Crystal, Symmetry, Case, Theory, Remark, Result, experimental value
CdRhH₆, #148, -, r²SCAN, -, D(E) averaged from about 0.2 eV below to about 0.2 eV above EF 0.117 states/eV per atom, -
MgAuSb, #186, -, GGA-PBEsol, -, D(E) averaged from about 0.2 eV below to about 0.2 eV above EF 0.228 states/eV per atom; arithmetic mean of the Voigt and Reuss shear moduli 16.88 GPa; E_VRH 46.82 GPa; C11 106.3 GPa; C12 74.93 GPa; C13 38.53 GPa, -
Zr₅MoCu₂, #139, -, OFR2, -, D(E) averaged from about 0.2 eV below to about 0.2 eV above EF 1.198 states/eV per atom, -
Y2Ru3Au, R-3m, -, r²SCAN, -, D(E) averaged from about 0.2 eV below to about 0.2 eV above EF 1.049 states/eV per atom, -
Ba₂SrFeO₆, #225, -, PBEsol+SOC, -, D(E) averaged from about 0.2 eV below to about 0.2 eV above EF 0.466 states/eV per atom; maximum atom-resolved spin moment 2.283 Bohr magnetons; max. abs. orbital moment on a single atom 0.004 Bohr magnetons, -
LaMn₂GeSi, #107, "biaxially strained by +1.5% in the (001) plane, cell otherwise fixed", WC, -, D(E) averaged from about 0.2 eV below to about 0.2 eV above EF 0.646 states/eV per atom; spin polarisation near the Fermi level -17.16 %; maximum atom-resolved spin moment 1.883 Bohr magnetons; magnetocrystalline anisotropy per atom (positive favours an easy axis over an easy plane) 0.381 meV per atom; Ku 3.497 MJ/m³; element-resolved orbital moment for the most magnetic element 0.045 Bohr magnetons, -
CeV₂, #191, lattice fixed to that of LuV₂, DFT-LDA, -, D(E) averaged from about 0.2 eV below to about 0.2 eV above EF 2.143 states/eV per atom; mean Fermi velocity ⟨vF⟩ 2.129 10⁵ m/s; maximum atom-resolved spin moment 0.000 Bohr magnetons, -
Al₂Zr₂TeSe, #99, -, GGA-PBEsol, -, D(E) averaged from about 0.2 eV below to about 0.2 eV above EF 0.704 states/eV per atom, -
NbCo₃Al₂, #123, -, r2SCAN-L, -, D(E) averaged from about 0.2 eV below to about 0.2 eV above EF 0.516 states/eV per atom, -
TaWC₂, #44, lattice fixed to that of TaWN₂, BEEF-vdW, -, D(E) averaged from about 0.2 eV below to about 0.2 eV above EF 0.617 states/eV per atom, -
NbRu₃, #139, -, DFT-LDA, -, D(E) averaged from about 0.2 eV below to about 0.2 eV above EF 1.079 states/eV per atom; mean Fermi velocity ⟨vF⟩ 4.354 10⁵ m/s, -
La₃Ru₂Si₃, #12, -, r²SCAN, -, D(E) averaged from about 0.2 eV below to about 0.2 eV above EF 0.385 states/eV per atom, -
U₂NiZnSn₂, #187, +2% isotropic strain within the (0001) plane, PBEsol+SOC, -, D(E) averaged from about 0.2 eV below to about 0.2 eV above EF 1.529 states/eV per atom; maximum atom-resolved spin moment 2.165 Bohr magnetons; max. abs. orbital moment on a single atom 1.049 Bohr magnetons, -
Hf4Ru2NiGa, R-3m, -, DFT-LDA, -, D(E) averaged from about 0.2 eV below to about 0.2 eV above EF 0.698 states/eV per atom, -
Ca₂MgAg₄Cd₃, #115, -, PBEsol+D3(BJ), -, D(E) averaged from about 0.2 eV below to about 0.2 eV above EF 0.432 states/eV per atom, -
Ti₂Nb₂CN, #156, -, r2SCAN+rVV10, -, D(E) averaged from about 0.2 eV below to about 0.2 eV above EF 0.658 states/eV per atom, -
Heusler MnCo₂Ge, -, +3% isotropic strain within the (001) plane, MS-PBEl, -, "D(E) averaged from about 0.2 eV below to about 0.2 eV above EF 0.352 states/eV per atom; mean Fermi velocity ⟨vF⟩ 4.682 10⁵ m/s; spin polarisation near the Fermi level 93.06 %; maximum atom-resolved spin moment 3.172 Bohr magnetons; energy difference ΔE with respect to the unstrained lattice 16.45 meV per atom; average in-plane normal stress (+ tensile, − compressive) 8.000 GPa", "unstrained MnCo2Ge (Fm-3m): ordered moment = 3.25 μB (for Mn, XMCD)"
Co₄Pt₃Mn₂, #12, -3.6% isotropic strain within the (001) plane, HSE, -, D(E) averaged from about 0.2 eV below to about 0.2 eV above EF 0.299 states/eV per atom; spin polarisation near the Fermi level -28.99 %; maximum atom-resolved spin moment 3.852 Bohr magnetons, -
WCo₂Zn, #123, -, GGA-PBEsol, -, D(E) averaged from about 0.2 eV below to about 0.2 eV above EF 0.702 states/eV per atom; mean Fermi velocity ⟨vF⟩ 4.102 10⁵ m/s; arithmetic mean of the Voigt and Reuss shear moduli 111.9 GPa; E_VRH 289.6 GPa; C11 405.3 GPa; C12 139.1 GPa, -
AgGa6Sn, P4/mmm, -, r2SCAN+D3(BJ), -, D(E) averaged from about 0.2 eV below to about 0.2 eV above EF 0.372 states/eV per atom, -
TiVCr₂N₄, #25, at p = 4.5 GPa, mBEEF, -, D(E) averaged from about 0.2 eV below to about 0.2 eV above EF 0.420 states/eV per atom; spin polarisation near the Fermi level 39.43 %; maximum atom-resolved spin moment 2.797 Bohr magnetons, -
CrV2MoO6, R3, -0.8% biaxial strain in the (0001) plane, GGA-PBEsol, -, "D(E) averaged from about 0.2 eV below to about 0.2 eV above EF 0.584 states/eV per atom; spin polarisation near the Fermi level -11.97 %; maximum atom-resolved spin moment 2.019 Bohr magnetons; energy difference ΔE with respect to the unstrained lattice 1.094 meV per atom; average in-plane normal stress (+ tensile, − compressive) -2.199 GPa", -
alpha-Bi, -, +1% isotropic strain within the (101̄0) plane, GGA-PBEsol, -, "D(E) averaged from about 0.2 eV below to about 0.2 eV above EF 0.107 states/eV per atom; energy difference ΔE with respect to the unstrained lattice 1.143 meV per atom; average in-plane normal stress (+ tensile, − compressive) 0.597 GPa", -
TlGeTe₃, #11, at p = 0.5 GPa, GGA-PBEsol, "doubtful: the cells may differ in a second way, such as a distortion that only some of them made, so their differences needn't come from the stated change", D(E) averaged from about 0.2 eV below to about 0.2 eV above EF 0.391 states/eV per atom, -